Within GFN1-xTB (tight binding), Si3C (space group P3m1) (under 3 GPa) is found to have a volume of 15.9 Å³ per atom.
Ni2TlS2 (space group I4/mmm) was studied in rev-vdW-DF2, where its volume equals 18.0 Å³ per atom. Experimentally, it has a volume of 18.36 Å³/atom (diffraction).
ZrTaSi2 (space group P4/mmm) was studied in MACE-MPA-0 (machine-learned potential), where its volume equals 17.9 Å³ per atom.
Within PET-OMAD-S+D3(BJ) (machine-learned potential), InSbSe3 (space group R3m) is found to have a volume of 24.1 Å³ per atom.
Within r²SCAN, Ag3SnP7 (space group P21/m) (+1% biaxial strain in the (001) plane) is found to have a volume of 20.3 Å³ per atom. Experimentally, unstrained Ag3SnP7 (P21/m) has a volume of 19.82 Å³/atom (diffraction).
Within PBEsol, ordered Sn0.5Ge0.5Te (space group Cm) (biaxially strained by -1.5% in the (100) plane) is found to have a volume of 27.9 Å³ per atom.
Within PBEsol, ordered Sn0.25Si0.25Ge0.5 (space group R3m) (+1.2% [0001] uniaxial strain) is found to have a volume of 25.0 Å³ per atom.
Co5Pd3Si2Ge2 (space group Pmm2) (under 1.5 GPa) was studied in CHGNet 0.3.0 (machine-learned potential) (remark: doubtful: it relaxed to a cell whose proportions differ from the given one's by over 8%), where its volume equals 12.7 Å³ per atom.
Within PBEsol, W2MoGe2Si4 (space group Cm) is found to have a volume of 14.1 Å³ per atom.
Within PET-OMat-S (machine-learned potential), half-Heusler NbFeSb is found to have a volume of 17.7 Å³ per atom.
GeC (space group P3m1) was studied in PBEsol, where its volume equals 11.9 Å³ per atom.
Within SevenNet-l3i5 (machine-learned potential), NbHf3O8 (space group C222) is found to have a volume of 14.1 Å³ per atom.
Within PET-OMAD-S (machine-learned potential), ordered In0.375Al0.625N (space group P3m1) is found to have a volume of 12.3 Å³ per atom.
ordered Sn0.2Ge0.8S (space group I4/mmm) was studied in PBE, where its volume equals 21.5 Å³ per atom.
Within RPBE+D3+SOC, ordered CdSe0.5Te0.5 (space group P-4m2) is found to have a volume of 32.5 Å³ per atom.
Within SevenNet-0 (machine-learned potential), ZrWN2 (space group P-6m2) is found to have a volume of 10.9 Å³ per atom.